Computed values

Q: What does PBE give for HgAlGaS$_4$ (I$\bar{4}$) (1 + 1 superlattice) (remark: doubtful: it includes the strain energy of another functional's geometry)?
A: The formation energy per atom is -0.68 eV atom⁻¹.

Q: What does PBE+D3(BJ) give for a sheet of AuInSe$_2$ (two layers, turned 180°, Au over Au)?
A: The lattice parameter along the a axis is 4.320 Å, the mean nearest-neighbour distance is 2.580 Å, the thickness t measured between outermost atomic centres is 10.87 Å and the interlayer separation d (center to center) is 7.173 Å.

Task: estimate the LDA result for a sheet of GeBiSbS$_4$ (remark: doubtful).
Answer: CBM depth below vacuum 6.25 eV

Task: estimate the PBE result for NaAgAuAs (C2/m) (2 + 2 superlattice).
Answer: mass density 7.958 g/cm3, mean nearest-neighbour distance 2.671 Å, lattice parameter along the a axis 6.617 Å, b lattice parameter 8.532 Å, cell parameter along the c axis 11.91 Å and β (conventional cell) 90.19 degrees

Q: What does MACE-MPA-0 (machine-learned potential) give for CoNiSSe (P3m1) (1 + 1 superlattice)?
A: The volume per atom is 14.2 Å3/atom.

Task: estimate the PBE result for Hf$_2$ZrCBN (Pm) (1 + 1 superlattice).
Answer: density of electronic states g(E) within roughly 0.4 eV on either side of the Fermi level 0.182 states/eV per atom

Task: estimate the PBEsol result for ZrTiSiGe (Pm).
Answer: volume per atom 16.5 Å3/atom

Q: What does PBE give for MgCd$_3$S$_4$ (P$\bar{4}$3m)?
A: The lattice parameter along the a axis is 5.870 Å, the mass density is 4.021 g/cm3, the mean nearest-neighbour distance is 2.507 Å and the mean S–neighbor distance (4 nearest neighbors) is 2.542 Å.

Q: What does PBE give for cinnabar-type cadmium(II) telluride?
A: The volume per atom is 32.3 Å3/atom.
As measured, CdTe (F-43m) has a volume of 34.01 Å³/atom (diffraction).

Q: What does LDA give for a sheet of iridium(IV) oxide (IrO$_2$) (two layers, parallel, O over a deeper O)?
A: The density of electronic states g(E) within roughly 0.2 eV on either side of the Fermi level is 0.825 states/eV per atom and the interlayer binding energy of the bilayer is 0.469 J/m2.

Q: What does r2SCAN give for TaNbGa$_6$ (Cmmm) (1 + 1 superlattice)?
A: The density of electronic states g(E) within roughly 0.4 eV on either side of the Fermi level is 0.180 states/eV per atom.

Task: estimate the HSE06 result for ScAlB$_2$N$_4$ (P3m1) (1 + 1 superlattice).
Answer: calculated energy gap 3.13 eV